Computed values

crystal & space group & system & method & remark & result & observed \\
\hline
Sn5Ge7 & P-4m2 & P substituting for Ge (site 4 of 4), 1 in 14 & MACE-MPA-0 (machine-learned potential) & - & substitution energy -0.03 eV & - \\
CaMg$_{3}$C$_{6}$ & Pm & - & PET-MAD-S 1.6 (machine-learned potential) & - & volume 13.7 Å³/atom & - \\
Ag$_{6}$Cu & R$\bar{3}$m & - & WC & doubtful: it includes the strain energy of another functional's geometry & energy of formation 0.05 eV/atom & - \\
Bi$_{2}$Sb$_{2}$Te$_{3}$Se$_{3}$ & - & sheet & r²SCAN & doubtful & hole mass (harmonic mean over directions) 0.315 m_e & - \\
Pd$_{6}$NiCu & P4/mmm & Al-on-Ni substitution (Al$_{Ni}$), substitution level 1/4 & r²SCAN+rVV10 & doubtful: it includes the strain energy of another functional's geometry & substitution energy -2.57 eV & - \\
TaFeB4 & P6/mmm & (11-20) surface, 4.6 Å film & HSE06 & - & calculated band gap 0.00 eV & - \\
(110)-oriented La$_{5}$As$_{4}$Bi surface & I4/mmm & t$_{film}$ = 6.2 Å & HSE06 & - & calculated band gap 0.32 eV & - \\
D022 VAl$_{3}$ & - & Pd-on-Al substitution (Pd$_{Al}$) (site 1 of 2), substitution level 1/27 & HSE06 & - & substitution energy 0.61 eV & - \\
BaSr3SeTe3 & Amm2 & - & r²SCAN & - & volume 37.5 Å³/atom & - \\
Na$_{4}$Y$_{2}$ScInSe$_{8}$ & C2/m & - & LDA & doubtful: it includes the strain energy of another functional's geometry & energy of mixing from Na2YScSe4 and Na2YInSe4 in the P2/m structure 4.997 meV/atom & - \\
MnCoNi$_{6}$ & C2/m & neutral Co antisite on the Mn site (Co$_{Mn}$), 32-atom supercell, referenced to the pure elements & MACE-MPA-0 (machine-learned potential) & - & defect formation energy 0.27 eV & - \\
SrCaZr$_{2}$N$_{4}$ & Imma & - & HSE06 & - & energy of formation -1.22 eV/atom & - \\
(110)-oriented AgInBi surface & F$\bar{4}$3m & t$_{film}$ = 9.6 Å & HSE06 & - & work function 4.09 eV & - \\
YAuGa$_{6}$ & P4/mmm & neutral interstitial C (C$_{i}$), 32-atom host supercell & HSE06 & - & density of states within about 0.4 eV of the Fermi level 0.278 states/eV per atom & - \\
LiFeSnPbO$_{6}$ & R3 & - & GGA-PBEsol & - & volume 11.5 Å³/atom & - \\
ScHfIrCu & F$\bar{4}$3m & - & HSEsol & - & density of states within about 0.4 eV of the Fermi level 0.495 states/eV per atom & - \\
D03-ordered Fe$_{3}$Al & - & Pd-on-Al substitution (Pd$_{Al}$), substitution level 1/8 & GGA-PBEsol & - & density of states within about 0.4 eV of the Fermi level 1.014 states/eV per atom; spin polarisation near the Fermi level -29.00 %; net spin moment of the cell 48.91 μB; largest spin moment on one atom 2.347 μB & - \\
(100)-oriented LaCuAlSi$_{2}$ surface & I$\bar{4}$m2 & t$_{film}$ = 4.1 Å & r²SCAN & - & mean distance to the nearest neighbour 2.549 Å; distance between the film's outermost nuclei 2.568 Å; shortest distance between two atoms 2.372 Å & - \\
Fr2AgAuCl6 & I4/mmm & (100) surface, 7.2 Å film & GGA-PBEsol & - & surface energy 0.14 J/m2 & - \\
Ti$_{4}$Rh$_{5}$Al & P4/mmm & - & r²SCAN & - & lattice constant a 2.937 Å; lattice constant c 16.73 Å; density 8.435 g/cm³; mean distance to the nearest neighbour 2.658 Å; shortest distance between two atoms 2.601 Å & - \\
(110)-oriented La$_{2}$PdNiCu surface & P2$_{1}$/m & t$_{film}$ = 14.1 Å & GGA-PBEsol & - & density of states within about 0.2 eV of the Fermi level 0.734 states/eV per atom & - \\
tetradymite-type Sb2SeTe2 & R-3m & - & HSE12s & - & calculated widest gap near the Fermi level 0.357 eV; calculated gap between filled and empty levels 0.357 eV & band gap 0.34 eV (296 K, optical transmission) \\
(0001)-oriented Rh$_{3}$Ga$_{2}$Al$_{2}$ surface & R$\bar{3}$m & t$_{film}$ = 6.7 Å & HISS+SOC & - & calculated band gap 0.00 eV & - \\
In4GaAl2P7 & Imm2 & - & HSE06 & - & calculated widest gap near the Fermi level 1.975 eV; calculated gap between filled and empty levels 1.975 eV & - \\
Y$_{2}$MnFe$_{3}$Ge$_{4}$ & C222 & - & SevenNet-0 (machine-learned potential) & - & volume 16.7 Å³/atom & - \\
ScPdGa & - & (001) film, about 8 Å thick, with In for the outermost Ga & r²SCAN & - & density of states within about 0.2 eV of the Fermi level 0.767 states/eV per atom & - \\
(110)-oriented Pt$_{5}$Ag surface & P4/mmm & t$_{film}$ = 9.8 Å & GGA-PBEsol & - & work function 5.55 eV & - \\
TiMo3S5Se3 & Cm & - & rev-vdW-DF2 & - & density of states within about 0.4 eV of the Fermi level 0.327 states/eV per atom & - \\
TiNb2Ga4 & I4/mmm & (101) surface, 8.4 Å film & HSE06 & doubtful: it includes the strain energy of another functional's geometry & surface energy 1.72 J/m2 & - \\
Ni$_{6}$In$_{2}$N & Fm$\bar{3}$m & - & LDA & doubtful: it includes the strain energy of another functional's geometry & energy of formation -0.22 eV/atom & - \\
gamma-K$_{2}$CO$_{3}$ & - & neutral K vacancy (V$_{K}$) (12-fold site), 24-atom supercell, referenced to the pure elements & MACE-MPA-0 (machine-learned potential) & doubtful: it relaxed to a cell whose proportions differ from the given one's by over 8% & defect formation energy 2.77 eV & - \\
Ti$_{3}$MnRh$_{2}$ & P4/mmm & Mo-on-Ti substitution (Mo$_{Ti}$) (14-fold site), substitution level 1/12 & MS-PBEl & - & density of states within about 0.4 eV of the Fermi level 0.806 states/eV per atom & - \\